DFT results

crystal; space group; method; formation energy [eV/atom]; measured
La2Os3Al; R-3m, #166; r²SCAN; -0.2; -
AgZn2GaTe4; P-42m, #111; r2SCAN+rVV10; -0.4; -
Mg4Cd2In2Te; I4/mmm, #139; r²SCAN; -0.1; -
ZnAlAsTe; R3m, #160; r²SCAN; -0.5; -
Ca5Pd2; C2/c, #15; r²SCAN; -0.5; -
indium sesquiselenide; R3m, #160; r2SCAN+rVV10; -0.7; formation enthalpy -275.8 kJ/mol (recommended value from an assessment of experiments)
CoCu2AgAu7O2; R3m; r2SCAN+rVV10; -0.3; -
Cs2Pd3Si3; P-62m, #189; GGA-PBEsol; -0.2; -
NdPt3B2; P6/mmm, #191; r²SCAN; -0.6; -
SrW2P2; P-6m2; GGA-PBE; -0.5; -
LiYMo2O8; P-1; r²SCAN; -2.6; -
BiAlTeO6; P-31c, #163; HSE; -1.7; -
SbOI; P4/nmm; r2SCAN+rVV10; -0.9; -
HgPtSeS; P21, #4; r2SCAN+rVV10; -0.3; -
antifluorite dimagnesium silicide; -; r²SCAN; -0.2; formation enthalpy -67 kJ/mol, or -0.23 eV/atom
zavaritskite (bismuthyl fluoride); P4/nmm, #129; r2SCAN+D4; -2.0; -
Ag2Nb3TeS6; Amm2, #38; r²SCAN; -1.0; -
PbIF; Pnma; r2SCAN+rVV10; -1.7; -
SrRh2P2; I4/mmm, #139; r²SCAN; -1.1; -
HfWSi; F-43m; r²SCAN; 0.6; -
SrPt3AlSi; P-6m2, #187; GGA-PBE; -0.9; -
NaInF4; Cmc21, #36; GGA-PBE; -2.6; -
anti-CdI2-type dititanium monoxide; -; r²SCAN; -2.0; -
BiB2O4F; Cm, #8; HSE; -2.2; -